| Crystal | Symmetry | Method | Result | measured |
|---|---|---|---|---|
| C18H13Cl2N3OS | P-1 | r2SCAN+rVV10 | electron m* at 6° relative to the a axis 4.2 m_0; conduction-band effective mass at 20° from [011] 36 m_0; conduction-band effective mass at 27° from [11−1] 45 m_0 | - |
| Ba7Sc(BO3)6 | R-3 | DFT (r2SCAN) | net magnetization 0.0 μB per atom | - |
| Ta4PtSi | P4/mcc | DFT (r2SCAN) | Bader volume averaged over Ta sites 16.1 Å3; Bader volume averaged over Pt sites 19.7 Å3; Bader volume averaged over Si sites 16.6 Å3 | - |
| La4MgIn3 | I4/mmm | DFT (r2SCAN) | minimum lanthanum–indium bond distance d_min 3.40 Å; minimum lanthanum–magnesium bond distance d_min 3.44 Å | - |
| K2FeCl5·H2O | Pnma | r2SCAN+U | atomic volume 21 Å³ per atom | volume = 20.62 Å³/atom (15 K, diffraction) |
| Y3As2 | P-3m1 | r2SCAN+rVV10 | E_f -1.4 eV atom⁻¹ | - |
| Y3Rh4In7 | C2/m | DFT (r2SCAN) | n(Y 4d) per atom summed over filled states 1.9; yttrium 4d band centre (filled states only, Fermi level at zero) -2.32 eV; n(Rh 4d) per atom summed over filled states 8.5; rhodium 4d band centre (filled states only, Fermi level at zero) -2.20 eV; n(In 5s) per atom summed over filled states 1.1; indium 5s band centre (filled states only, Fermi level at zero) -6.09 eV | - |
| Al3Te4 | R-3m | r2SCAN+rVV10 | minimum aluminum–tellurium bond distance d_min 2.68 Å | - |
| Mg3TiPt12 | P4/mmm | DFT (r2SCAN) | density of states at the Fermi energy 0.76 per eV per atom | - |
| RuAuSb6 | C2/m | r2SCAN+rVV10 | principal component of the electric field gradient at the ruthenium site 2.23 ×10²¹ V/m²; quadrupole asymmetry parameter for ruthenium 0.43; Ru quadrupolar coupling magnitude 24.8 MHz; highest Ru NQR frequency 7.19 MHz | - |
| NiAs-type MgTe | P63/mmc | DFT (r2SCAN) | r2SCAN band gap without spin-orbit coupling 1.40 eV | MgTe (zincblende, F-43m): band gap = 3.4 eV (direct, low temperature) |
| RbOH | Cmc21 | DFT (r2SCAN) | B_0 26 GPa | - |
| NbMoZn4 | F-43m | DFT (r2SCAN) | Bader volume averaged over Nb sites 15.5 Å3; Bader volume averaged over Mo sites 17.9 Å3; Bader volume averaged over Zn sites 12.9 Å3 | - |
| K2Cr2TiTe6 | C2/m | r2SCAN+rVV10 | density of states at the Fermi energy 0.079 per eV per atom | - |
| PdCu2 | I4/mmm | DFT (r2SCAN) | spectral reflectance R(λ) at 450 nm 57 %; spectral reflectance R(λ) at 550 nm 62 %; spectral reflectance R(λ) at 633 nm 64 %; spectral reflectance R(λ) at 650 nm 65 % | - |
| La3Pd7Cu2 | R-3m | DFT (r2SCAN) | intraband plasma frequency 2.88 eV; v_F,rms 3.40 ×10⁵ m/s; electrical resistivity times electron MFP 21.5 ×10⁻¹⁶ Ω m²; ħω_p,min 2.46 eV; ω_p,max 3.58 eV; figure of merit ρλ along the optimal transport axis 14.4 ×10⁻¹⁶ Ω m² | - |